formula; space group; system; method; remark; result; experimental value
ScInGa2O6; R3; -; DFT (LDA); -; m_e* 0.31 m₀; -
rock salt NbC; Fm-3m; -; DFT-PBE; -; "a 4.483 Å; density 7.736 g/cm^3; mean nearest-neighbour distance 2.241 Å; shortest interatomic distance 2.241 Å"; a = 4.469 Å (293 K), density 7.8 g/cm³ (face-centred cubic)
orthorhombic PtTiSi2; Pmn2_1; -; SevenNet-l3i5 (machine-learned potential); -; mean atomic volume 14.8 Å³/atom; -
h-BN-type MgO(11-20); -; 8.7 Å film; LAK; doubtful: it includes the strain energy of another functional's geometry; surface energy σ 1.37 J/m²; MgO (Fm-3m): surface energy 1.2 J/m² (experimental)
ZnO; F-43m; -; SevenNet-l3i5 (machine-learned potential); -; mean atomic volume 12.4 Å³/atom; ZnO (P63mc): volume 11.80 Å³/atom (diffraction)
monoclinic Al4As2PSb; Pm; -; SCAN; -; heat of formation -0.49 eV/atom; -
monoclinic TiSc2SiO7; Cm; V_{O}^{×} (site 3 of 5), 33-atom cell; DFT (LDA); -; "calculated largest gap near E_F 2.104 eV; calculated energy gap between occupied and unoccupied states 2.104 eV"; -
tetragonal TlCu2Se2(100); I4/mmm; 7.6 Å film; DFT-PBEsol; -; work function φ 5.03 eV; -
BaSrHf2Pt4Bi4; R3m; -; r²SCAN+rVV10; -; calculated E_g 0.00 eV; -
orthorhombic AlNaAsI(110); Fmmm; 11.7 Å film; PET-OMAD-S (machine-learned potential); -; surface energy σ 0.32 J/m²; -
monoclinic PtZrS2Se2; Pm; 2D form, 1 layer; PBE+D3(BJ); -; cleaving energy 0.50 J/m²; -
β-CdH2O2; -; 2D form, 4 layers; rev-vdW-DF2; doubtful; orientationally averaged effective hole mass (harmonic average) 1.067 m₀; -